DFT results

Task: estimate the DFT (r2SCAN) result for the tin tungsten oxide SnWO4 (Cc, no. 9).
Answer: volume per atom 16.2 Å³/atom
Measurements on SnWO4 (Pnna) find a volume of 13.65 Å³/atom (diffraction).

Q: What does DFT (r2SCAN) give for As2BeO6 (C2, no. 5)?
A: The high-frequency dielectric constant is 3.00, the minimum optical vibrational frequency is 119 cm^-1, the highest zone-centre phonon wavenumber with the longitudinal-optical (LO) correction is 1053 cm^-1 and the reciprocal effective permittivity for polarons (1/ε∞ − 1/ε0) is 0.173.

Task: estimate the r2SCAN+rVV10 result for the potassium palladium bromide K2PdBr6 (I4/m, no. 87).
Answer: volume per atom 29.1 Å³/atom

Q: What does r2SCAN+rVV10 give for BO3RbTl2 (P2_13, no. 198)?
A: The magnetization M is 0.00 Bohr magnetons per atom.